Computed values

Within r2SCAN+D3(BJ), a Br dopant on a S site (site 1 of 2) in Pt2S2SeTe (space group P2_1/m, monoclinic) (1 in every 8 substituted) is found to have a substitution energy of 0.6 eV. BCo3Sn (space group Pm-3m, cubic) was studied in PBEsol+DMFT, where its largest long-lived d-shell local moment in the paramagnetic state equals 0.222 μ_B and its largest instantaneous d-electron local moment equals 1.399 μ_B. Within r²SCAN, a Mn dopant on a Cr site (site 1 of 2) in C2Cr3 (space group Cmcm, orthorhombic) (1 in every 18 substituted) is found to have a length of lattice vector a of 2.805 angstrom, a unit-cell edge length b of 9.169 angstrom, a c-axis lattice parameter of 6.833 angstrom, an avg. dopant–NN distance (4 neighbors) of 1.911 angstrom and a per-atom volume change ΔV/V_0 of -0.296 %. The (100) surface plane of ordered Sr0.2Ca0.8S (space group C2/m, monoclinic) (t_film = 5.8 Å) was studied in HSE, where its calculated E_g^dir equals 1.657 eV. Within HSE, an Al dopant on a Ge site in Co3Ge2Sr (space group P6/mmm, hexagonal) (1 in every 12 substituted) is found to have a DOS within ~0.4 eV of E_F of 0.381 states/eV per atom. A neutral S-site vacancy (site 1 of 4) in Mo2S8TaV (space group P-6m2, hexagonal) (calculated in a cell of 36 atoms) was studied in r2SCAN+D3(BJ), where its DOS within ~0.4 eV of E_F equals 0.245 states/eV per atom, its spin polarization near E_F equals -22.77 %, its M_tot per cell equals 5.22 μ_B and its largest local magnetic moment (spin contribution) equals 1.099 μ_B. Within r2SCAN+D4, Ga3O14SbSi2Sr3 (space group P321, trigonal) is found to have a ΔE_f of -2.7 eV atom⁻¹. Within MACE-MPA-0 (machine-learned potential), Pb2S3Se3Sn4 (space group P-3m1, trigonal) is found to have a ΔE_f of -0.5 eV atom⁻¹. A neutral native Ag interstitial in Ag11CuSbSn3 (space group Pmm2, orthorhombic) (supercell size: 32 atoms, reference: pure elements) was studied in r2SCAN+D3(BJ)-ATM, where its defect formation energy equals 1.5 eV. Within GGA-PBEsol, a 2D sheet of HfS4Sn is found to have an EA of 5.7 eV. A slab model of the (010) surface of AlCu (roughly 8 angstroms thick, using the ordered phase's crystallographic axes, outermost aluminum atoms replaced by titanium) was studied in optB86b-vdW, where its workfunction equals 4.6 eV. When Cd0.5Hg0.5O (C2/m) is measured, the volume is 15.04 Å³/atom (diffraction). Within GGA-PBEsol, ordered Cd0.5Hg0.5O (space group R-3m, rhombohedral) is found to have a mean atomic volume of 16 Å³/atom. Within r²SCAN, the (010) surface plane of Be2MgTe3 (space group Cc, monoclinic) (t_film = 6.3 Å) is found to have a valence band maximum below the vacuum level of 5.5 eV. Ag6CaY2 (space group P6/mmm, hexagonal) was studied in GGA-PBEsol, where its ΔE_f equals -0.3 eV atom⁻¹. The (100) surface plane of Cu3Ni7 (space group C2/m, monoclinic) (t_film = 12.3 Å) was studied in GGA-PBEsol, where its workfunction equals 4.8 eV. Br2Cl4Cs2Ge (space group I4/mmm, tetragonal) was studied in SCAN, where its conduction-band effective mass equals 0.56 m_0. Within r²SCAN, a neutral Fe-site vacancy in CuFe4MnO8 (space group F-43m, cubic) (calculated in a cell of 28 atoms) is found to have a DOS within ~0.4 eV of E_F of 0.376 states/eV per atom, a spin polarization near E_F of 89.96 %, a M_tot per cell of 40 μ_B and a largest local magnetic moment (spin contribution) of 4.048 μ_B. In experiments on bulk HgSe (F-43m), the band gap is 0.0 eV (zero-gap material). Within HSE, the (100) surface plane of HgSe (space group Pmn2_1, orthorhombic) (t_film = 15.8 Å) is found to have a calculated E_g^dir of 0.941 eV. The (10-10) surface plane of Cl6CrNaTl2 (space group P-3m1, trigonal) (t_film = 6.0 Å) was studied in r2SCAN+rVV10, where its valence band maximum below the vacuum level equals 6.5 eV. The (010) surface plane of AgNi3SbSn2 (space group Cm, monoclinic) (t_film = 6.2 Å) was studied in GGA-PBEsol, where its DOS within ~0.2 eV of E_F equals 0.544 states/eV per atom. Within r²SCAN, the (110) surface plane of Nb2Ru3Ti (space group P4/mmm, tetragonal) (t_film = 4.3 Å) is found to have an avg. NN distance r_NN of 2.585 angstrom, a film thickness (nucleus to nucleus) of 2.243 angstrom and a shortest nearest-neighbor distance of 2.574 angstrom. An Al dopant on a Ge site in Ge2N4Si (space group I-42d, tetragonal) (25% Al doping) was studied in r2SCAN+D3(BJ), where its M_tot per cell equals 1 μ_B and its largest local magnetic moment (spin contribution) equals 0.060 μ_B. A neutral Zn antisite on the Al site in AlZn (space group P4/nmm, tetragonal) (calculated in a cell of 32 atoms) was studied in DFT-LDA (remark: doubtful), where its DOS within ~0.4 eV of E_F equals 0.342 states/eV per atom. Fe9Ge8Re (space group Cmmm, orthorhombic) (near pair) was studied in HSE, where its DOS within ~0.4 eV of E_F equals 0.337 states/eV per atom, its spin polarization near E_F equals -6.15 %, its M_tot per cell equals 45.7 μ_B and its largest local magnetic moment (spin contribution) equals 2.811 μ_B.